Simulation summary

## HgO<sub>4</sub>S (space group Pmn2<sub>1</sub>)
HSE06 results
volume: 13.2 Å³ per atom
expt.: volume 12.65 Å³/atom (diffraction)

## NiSn<sub>15</sub>Te<sub>16</sub> (nickel tin telluride) (space group R3m)
r²SCAN+rVV10 results
volume: 31.1 Å³ per atom

## Ba<sub>3</sub>Ca<sub>2</sub>Au<sub>3</sub> intermetallic (space group Cmcm)
r²SCAN results
volume: 35.0 Å³ per atom

## Ta2Ni3Ga (space group P63/mmc)
r²SCAN+rVV10 results
volume: 13.1 Å³ per atom

## YFe<sub>2</sub>Si<sub>2</sub> (yttrium iron silicide) (space group I4/mmm)
r²SCAN results
volume: 15.6 Å³ per atom

## Ti<sub>3</sub>Sn<sub>7</sub>O<sub>20</sub> (titanium tin oxide) (space group Cmmm)
HSE06 results
volume: 11.5 Å³ per atom

## MnGaB (space group Cmmm)
r²SCAN results
volume: 11.7 Å³ per atom

## Ag<sub>32</sub>Se<sub>32</sub>SiZr<sub>7</sub> (space group I-42m)
HSEsol results
volume: 25.3 Å³ per atom

## W<sub>2</sub>As<sub>3</sub> (tungsten arsenide) (space group C2/m)
r²SCAN+rVV10 results
volume: 17.3 Å³ per atom

## La<sub>4</sub>ZrN<sub>4</sub> (lanthanum zirconium nitride) (space group C2/m)
r²SCAN results
volume: 18.8 Å³ per atom

## GaNaTe2 (space group I4/mcm)
r²SCANh results
volume: 29.1 Å³ per atom

## LiCd<sub>2</sub>InTe<sub>4</sub> (lithium cadmium indium telluride) (space group I-42m)
HSE06+D3 results
volume: 32.1 Å³ per atom